First-principles data

monoclinic K3SiTe3 [C2/m] | r2SCAN+rVV10 | volume: 36.6 Å³/atom; vs measured: volume = 37.13 Å³/atom (diffraction)
orthorhombic IF3 [Pnma] | HSE06 | calculated least direct gap: 3.60 eV
orthorhombic WC [Pmma] | PBE | energy of formation: 0.73 eV/atom; vs measured: WC (P-6m2): formation enthalpy = -38 kJ/mol, or -0.197 eV/atom (298 K)
cubic TlBa2SbO6 [Fm-3m] | r2SCAN | density: 7.76 g/cm³ | energy above competing phases: 5 meV/atom | cohesive energy: 4.68 eV/atom
orthorhombic SrCaRu4As4 [Cmmm] | r2SCAN | energy of formation: -0.74 eV/atom
monoclinic FeIn2O5H [C2/c] | r2SCAN+rVV10 | energy of formation: -1.62 eV/atom
tavorite LiFe(SO4)F [P-1] | r2SCAN+U | swelling with the Li, against the emptied crystal: 7.3 % | mean voltage for removing all the Li: 3.50 V | mean binding energy of the Li: 3.50 eV per atom | mean voltage of taking out all its Li: 3.50 V
orthorhombic Y3MgCo4 [Pmm2] | r2SCAN | net moment: 0.74 μB/atom